MACE-MPA-0 (machine-learned potential) predicts that monoclinic Ni3PtCo4 (C2/m) (-1.5% biaxial strain parallel to (100)) has a volume of 11.5 Å³/atom.

MS-B86bl gives cubic MoFe3 (Pm-3n) (remark: doubtful) a density of states within about 0.2 eV of the Fermi level of 0.345 states/eV per atom, a spin polarisation near the Fermi level of -50.03 % and a largest spin moment on one atom of 2.206 μB.

PBEsol+DMFT predicts that tetragonal RuCaBa2Se6 (I4/m) (-2.4% biaxial strain parallel to (001)) has a largest lasting moment of a d shell in the paramagnet of 0.071 μB and a largest instantaneous moment of a d shell of 1.256 μB.

r2SCAN+D3(BJ) predicts that Sb2Te3 (Fmm2) (remark: doubtful: the gap is so narrow that the bands may be inverted) has a mean electron effective mass of 0.10 m_e.

When GaNi2Fe (orthorhombic martensite) at ambient pressure is measured, the saturation moment per atom is 0.792 μB (5 K). GGA-PBEsol predicts that tetragonal GaNi2Fe (P4/mmm) (under an applied pressure of 5 GPa) has a net magnetic moment of 0.75 μB/atom.

HSE12 predicts that LaFe2Zn2C (P4/mmm) (remark: doubtful: the cell is unstable against strain in DFT) has an elastic constant C11 of 7.43 GPa, an elastic constant C12 of 127.8 GPa, an elastic constant C13 of 58.75 GPa, an elastic constant C33 of 189.3 GPa and an elastic constant C44 of 70.75 GPa.

LDA gives rhombohedral CdZnCsBO3Cl2 (R3) (under an applied pressure of 0.5 GPa) a calculated band gap of 2.98 eV.

GGA-PBEsol predicts that tetragonal Ti2Ca2As2OCl2 (I4/mmm) (-0.75% biaxial strain parallel to (001)) has a net magnetic moment of 0.00 μB/atom.

r²SCAN predicts that tetragonal Hg4MgSe2Te3 (I-4m2) has a shear modulus (Hill average) of 13.01 GPa, a Young's modulus (Hill average) of 35.44 GPa, an elastic constant C11 of 66.66 GPa, an elastic constant C12 of 25.40 GPa, an elastic constant C13 of 37.51 GPa and an elastic constant C33 of 51.38 GPa.

rev-vdW-DF2 gives trigonal Mo2S2SeTe (P3m1) (-1% biaxial strain parallel to (0001)) a volume of 19.8 Å³/atom.

r²SCAN predicts that monoclinic AlGa2P3 (Cm) (under an applied pressure of 1 GPa) has a calculated band gap of 1.80 eV.

DD-r2SCANH predicts that trigonal CdTlSbBr6 (P312) has a calculated smallest direct gap of 4.014 eV.

r2SCAN+D3(BJ) gives GaAl4Sb2As3 (I-4m2) a volume of 24.9 Å³/atom.

As measured, Ag2ZnSnS4 (pirquitasite, I-4) has a density of 4.822 g/cm³ (X-ray density, natural mineral). r²SCAN gives Ag2ZnSnS4 (P2) a density of 4.707 g/cm³, a mean distance to the nearest neighbour of 2.374 Å, a lattice constant a of 5.606 Å, a lattice constant b of 11.39 Å, a lattice constant c of 5.839 Å and a β of the conventional cell of 92.22 °.

Measurements on CaF2 (Fm-3m) find a volume of 13.59 Å³/atom (diffraction). r²SCAN predicts that fluorite CaF2 has a volume of 13.4 Å³/atom.

EAM (force field) predicts that Ta3Ni2 (I4/mmm) has a volume of 15.1 Å³/atom.